| Compound | Symmetry | Case | Method | Result | expt. |
|---|---|---|---|---|---|
| CuGe3As4 | Pmn2_1, no. 31 | - | DFT (r2SCAN) | states at the Fermi level 0.17 per eV per atom | - |
| V6ScGe6 | P6/mmm, no. 191 | - | DFT (r2SCAN) | electrons per atom (filled shells, Ge 4p) 3.0; band centre from the Fermi level (filled shells, Ge 4p) -3.14 eV | - |
| Cs2CuC2O6 | Fdd2, no. 43 | - | r2SCAN+U | net magnetic moment 0.00 μB per atom | - |
| NbBa2N3 | Cmce, no. 64 | - | DFT (r2SCAN) | hole mass (along a) 0.68 m_e; hole mass (along c) 3.0 m_e; hole mass (along b) 10 m_e | - |
| Zr2YbH7 | I4mm, no. 107 | - | DFT (r2SCAN) | mean Bader charge (Yb) 1.52 e; mean Bader charge (Zr) 1.73 e; mean Bader charge (H) -0.71 e | - |
| PbSrLi2Cl6 | R3, no. 146 | - | r2SCAN+SOC | valence spin splitting 26 meV; conduction spin splitting 65 meV; conduction spin splitting coefficient α 0.37 eV Å | - |
| C7H7NO5U | P-1, no. 2 | - | DFT (r2SCAN) | r2SCAN gap without the coupling 2.31 eV | - |
| AgY2RbS4 | Cmcm, no. 63 | - | r2SCAN+rVV10 shifted to the HSE06 gap | refractive index at long wavelengths 2.35; electronic permittivity 5.50; refractive index at 589 nm 2.48; birefringence at long wavelengths 0.080; birefringence at 589 nm 0.100; onset of direct absorption at 1 per μm 2.62 eV | - |
| ScTlLi2Cl6 | R-3, no. 148 | - | r2SCAN+rVV10 | mean Bader basin volume (Li) 3.6 Å³; mean Bader basin volume (Tl) 33.1 Å³; mean Bader basin volume (Sc) 9.5 Å³; mean Bader basin volume (Cl) 31.1 Å³ | - |
| V3FeZn2O11 | P-1, no. 2 | - | r2SCAN+U | distance to the next valence band of its spin 0.01 eV | - |
| Sn4Pd2Ni | C2/m, no. 12 | - | DFT (r2SCAN) | width of hyperbolic range 0.00 eV; mean interband ε2 from 800 to 2500 nm 44 | - |
| NpDy2N4 | Pbam, no. 55 | - | DFT (r2SCAN) | electron density of states mass 2.8 m_e; effective density of conduction states at 300 K 1.2e+20 per cm³; distance to the next conduction band of its spin 0.00 eV; hole mass 6.8 m_e; hole density of states mass 7.8 m_e; effective density of valence states at 300 K 5.5e+20 per cm³ | - |
| Ga6Fe6Tb | Immm, no. 71 | - | DFT (r2SCAN) | states at the Fermi level per eV per atom of its element (Tb 5d) 0.39; states at the Fermi level per eV per atom of its element (Fe 3d) 0.49; states at the Fermi level per eV per atom of its element (Ga 4s) 0.024; states at the Fermi level per eV per atom of its element (Ga 4p) 0.26 | - |
| BaAl2O4 | P6322 | - | DFT (r2SCAN) | bulk over shear modulus 2.34; longitudinal sound speed 6.02 km/s; transverse sound speed 3.14 km/s; mean sound speed 3.51 km/s; Debye temperature 425 K; minimum lattice thermal conductivity 1.1 W/(m K) | BaAl2O4 (P63): Debye temperature 428 K (polycrystal, calorimetric, relaxation calorimetry) |
| LiPbSb | P4/nmm | 121Sb Mössbauer spectrum | r2SCAN+rVV10 | isomer shift against InSb (Sb) 0.06 mm/s; quadrupole coupling (Sb) -2.12 mm/s; field gradient Vzz (Sb) 4.84 ×10²¹ V/m²; field gradient's asymmetry (Sb) 0.00 | - |
| Co2Ti2Sc | I4/mmm, no. 139 | - | DFT (r2SCAN) | mean Bader charge (Sc) 1.55 e; mean Bader charge (Ti) 1.07 e; mean Bader charge (Co) -1.84 e | - |
| RbUP2O8 | P-3m1, no. 164 | - | r2SCAN+U | calculated least direct gap 2.63 eV; calculated band gap with spin-orbit coupling 2.34 eV | - |
| Ag2AsHSe4 | P1, no. 1 | - | r2SCAN+SOC | valence spin splitting 45 meV; conduction spin splitting 6 meV; conduction spin splitting coefficient α 0.34 eV Å | - |
| SrSbO2F | P21/m | - | DFT (r2SCAN) | elastic constant (C44) 32.5 GPa; elastic constant (C55) 8.2 GPa; elastic constant (C66) 24.7 GPa; elastic constant (C15) -0.4 GPa; elastic constant (C25) -6.9 GPa; elastic constant (C35) -15.2 GPa | - |
| C5H3Cl2HgI2N | C2/c | - | r2SCAN+rVV10 | electrons per atom (filled shells, H 1s) 0.7; band centre from the valence band top (filled shells, H 1s) -6.60 eV; electrons per atom (filled shells, I 5p) 5.4; band centre from the valence band top (filled shells, I 5p) -1.25 eV; electrons per atom (filled shells, Cl 3p) 5.0; band centre from the valence band top (filled shells, Cl 3p) -3.54 eV | - |
| La8Mg2Ag | C2/m | - | DFT (r2SCAN) | formation energy -0.06 eV per atom | - |
| Al2AgZr2 | P4/mbm, no. 127 | - | DFT (r2SCAN) | volume 19.1 Å³ per atom | - |
| Sr2MgAg4Ge3 | P-4m2 | - | DFT (r2SCAN) | wavelength (dip in reflectance) 410 nm; reflectance (dip in reflectance) 39 % | - |
| MgCoGa3 | Pnma | - | DFT (r2SCAN) | unscreened plasma energy of free electrons 3.88 eV; least unscreened plasma energy over polarisations 3.16 eV; lowest plasmon 14.57 eV; sunlight absorbed by an opaque piece 38 %; daylight through a 10 nm film 18 %; width of hyperbolic range 0.00 eV | - |